Simulation summary

Q: What does PET-MAD-S 1.6 (machine-learned potential) give for HgZn$_4$SSe$_4$ (R3m) (remark: without LO-TO splitting)?
A: The top zone-centre optical mode is 313 1/cm.

Task: estimate the DFT (PBEsol) result for KAgPtF6 (P312) (remark: without LO-TO splitting).
Answer: top zone-centre optical mode 566 1/cm

Q: What does DFT (PBEsol) give for ScInSe$_2$ (R$\bar{3}$m) (remark: without LO-TO splitting)?
A: The top zone-centre optical mode is 272 1/cm.

Q: What does SevenNet-0 (machine-learned potential) give for Ru$_2$CoNiSi$_4$ (Cmmm) (remark: without LO-TO splitting)?
A: The top zone-centre optical mode is 301 1/cm.

Task: estimate the HSE06+D3 result for CS2 (P42/mnm) (at 2 GPa) (remark: without LO-TO splitting).
Answer: top zone-centre optical mode 1550 1/cm
In the lab, CS2 (Cmce) at ambient pressure shows a highest zone-centre phonon of 1530 cm⁻¹ (ATR infrared).

Task: estimate the DFT (PBEsol) result for HgSbAs (P3m1) (remark: without LO-TO splitting).
Answer: top zone-centre optical mode 177 1/cm

Task: estimate the PET-OMat-S (machine-learned potential) result for LaRuVSi$_2$ (I$\bar{4}$m2) (remark: without LO-TO splitting).
Answer: top zone-centre optical mode 367 1/cm

Task: estimate the MACE-MPA-0 (machine-learned potential) result for TaTi$_2$Si$_2$C$_5$ (P3m1) (remark: without LO-TO splitting).
Answer: top zone-centre optical mode 669 1/cm

Task: estimate the DFT (PBEsol) result for Ba$_2$WAlO$_6$ (Fm$\bar{3}$m) (remark: without LO-TO splitting).
Answer: top zone-centre optical mode 776 1/cm

Q: What does PET-OMAD-S (machine-learned potential) give for B5Al2As3Sb4 (R3m) (remark: without LO-TO splitting)?
A: The top zone-centre optical mode is 653 1/cm.

Task: estimate the PET-OMat-S (machine-learned potential) result for WHfSi$_3$C$_5$ (P3m1) (remark: without LO-TO splitting).
Answer: top zone-centre optical mode 843 1/cm

Q: What does DFT (PBEsol) give for HfTaAg (P4/nmm) (remark: without LO-TO splitting)?
A: The top zone-centre optical mode is 170 1/cm.

Task: estimate the HSE06+D3(BJ) result for C10H4Cl5NO2S (P-1) (-1% uniaxial strain along [001]) (remark: without LO-TO splitting).
Answer: top zone-centre optical mode 3234 1/cm

Task: estimate the PET-OMat-S (machine-learned potential) result for YRu4Pb6 (I-42m) (remark: without LO-TO splitting).
Answer: top zone-centre optical mode 216 1/cm

Q: What does DFT (PBEsol) give for CaSrSTe (R3m) (remark: without LO-TO splitting)?
A: The top zone-centre optical mode is 218 1/cm.

Q: What does SevenNet-0 (machine-learned potential) give for Sc5Bi4S (I4/mmm) (remark: without LO-TO splitting)?
A: The top zone-centre optical mode is 339 1/cm.

Q: What does DFT (PBEsol) give for Na$_5$NpO$_6$ (C2/m) (+2.25% (100) biaxial strain) (remark: without LO-TO splitting)?
A: The top zone-centre optical mode is 668 1/cm.

Task: estimate the MACE-MPA-0 (machine-learned potential) result for tricalcium tellurate (R$\bar{3}$) (remark: without LO-TO splitting).
Answer: top zone-centre optical mode 684 1/cm

Q: What does SevenNet-l3i5 (machine-learned potential) give for MnCu3Te2Se2 (Cmm2) (remark: without LO-TO splitting)?
A: The top zone-centre optical mode is 254 1/cm.

Q: What does PET-OMat-S (machine-learned potential) give for Nb$_3$Co$_4$Ag (P3m1) (remark: without LO-TO splitting)?
A: The top zone-centre optical mode is 252 1/cm.

Q: What does DFT (PBEsol) give for BaMn$_2$Si$_2$ (I4/mmm) (remark: without LO-TO splitting)?
A: The top zone-centre optical mode is 377 1/cm.

Q: What does DFT (PBEsol) give for an ultrathin sheet of PbFI (uniaxially strained in-plane by -1%, normal to a shortest lattice vector) (remark: without LO-TO splitting)?
A: The top zone-centre optical mode is 331 1/cm.

Task: estimate the HSE06 hybrid DFT result for MoAl8 (I4/mmm) (remark: without LO-TO splitting).
Answer: top zone-centre optical mode 341 1/cm

Task: estimate the r2SCAN+D3(BJ) result for C$_5$H$_3$ClN$_2$O$_2$ (P1) (remark: without LO-TO splitting).
Answer: top zone-centre optical mode 3214 1/cm